1. TaRuRhGe (space group I-4m2): BEEF-vdW (remark: doubtful: it includes the strain energy of another functional's geometry) energy of formation -0.42 eV/atom
2. CaLaBi6 (space group P4/mmm), Si_Bi (next to 8 Bi and 4 Ca), 1 in 24: r²SCAN lattice constant a 4.885 Å, lattice constant c 10.28 Å, mean distance from the doped site to its 12 nearest neighbours 3.381 Å, change in volume per atom -1.415 %
3. CaMg5La2 (space group I4/mmm), (100) slab, 5.0 Å film: r²SCAN (remark: doubtful: the cells may differ in a second way, such as a distortion that only some of them made, so their differences needn't come from the stated change) density of states within about 0.2 eV of the Fermi level 0.815 states/eV per atom
4. Ga2Al3N2P3 (space group P1), Si substituting for Al (site 2 of 3), 1 in 9: HSE06 (remark: doubtful: it includes the strain energy of another functional's geometry) substitution energy 1.61 eV
5. Mg5Zn3O8 (space group P2/m), Ga_Mg (site 3 of 3), 1 in 10: r2SCAN+rVV10 substitution energy 4.51 eV
6. TaW2Mo (space group Imm2), neutral Va_Mo, 36-atom cell, from the pure elements: r2SCAN+SOC (remark: doubtful: it includes the strain energy of another functional's geometry) defect formation energy 4.37 eV
7. CsFe2Se3 (space group Cmcm), (110) surface, 22.1 Å film: HSE06 net moment 0.83 μB/atom
8. NbGe2 (space group P3212), Zn_Ge, 1 in 18: LDA (remark: doubtful: it includes the strain energy of another functional's geometry) substitution energy 0.24 eV
9. Ba2Ag (space group P-3m1), (10-10) slab, 16.4 Å film: r²SCAN mean distance to the nearest neighbour 3.312 Å, distance between the film's outermost nuclei 14.87 Å, shortest distance between two atoms 3.284 Å
10. In4GeS3 (space group Pmmn), (100) slab, 11.1 Å film: r²SCAN surface energy 0.30 J/m2
11. Sc5SiSeS3 (space group Cm): PET-MAD-S 1.6 (machine-learned potential) bulk modulus 87 GPa
12. TaNbIn (space group I4mm), Pb_In, 1 in 9: r²SCAN density of states within about 0.4 eV of the Fermi level 0.686 states/eV per atom
13. In2GaAlO6 (space group R-3): r²SCAN elastic constant C33 234.8 GPa, elastic constant C44 81.05 GPa, Poisson's ratio (Hill average) 0.265, longitudinal speed of sound in a polycrystal 6.669 km/s, transverse speed of sound in a polycrystal 3.773 km/s, elastic Debye temperature 570.6 K
14. CdZn7S7Se (space group Pm), neutral Cd interstitial, 32-atom cell, from the pure elements: MACE-MPA-0 (machine-learned potential) defect formation energy 2.43 eV
15. La3RuTe (space group C2/m), (010) slab, 6.5 Å film: PBEsol density of states within about 0.2 eV of the Fermi level 0.983 states/eV per atom
16. WTaAs3 (space group C2/m), (001) slab, 8.0 Å film: r²SCAN work function 4.61 eV
17. Ti6Ni2N (space group C2/m), (100) slab, 15.1 Å film: HSE06 density of states within about 0.2 eV of the Fermi level 0.546 states/eV per atom
18. Mg4IrCu3 (space group P4/mmm), neutral Cu_Ir, 32-atom cell, from the pure elements: PET-OMat-S (machine-learned potential) defect formation energy 0.68 eV
19. Co2Se3 (space group R-3c), (0001) slab, 10.3 Å film: LDA work function 5.03 eV
20. Ca6SnSiO2 (space group I4/mmm): BLYP (remark: doubtful: it includes the strain energy of another functional's geometry) energy of formation -1.73 eV/atom
21. InGaZnO4 (space group R3m), Re substituting for Zn, 1 in 4: PBE0 theoretical widest gap near the Fermi level 2.677 eV, theoretical gap between filled and empty levels 0.000 eV; vs experiment: undoped InGaZnO4 (R-3m): band gap 3.27 eV (powder, optical gap)
22. Ti3Se (space group Cmcm), (010) slab, 9.4 Å film: r2SCAN+D3(BJ)-ATM work function 3.89 eV
23. WCoPt2 (space group I4/mmm), (100) slab, 7.5 Å film: LDA net moment 0.26 μB/atom
24. CdHgZnS3 (space group P1), neutral Va_S (site 4 of 4), 24-atom cell, from the pure elements: PET-OMAD-S+D3(BJ) (machine-learned potential) defect formation energy 2.78 eV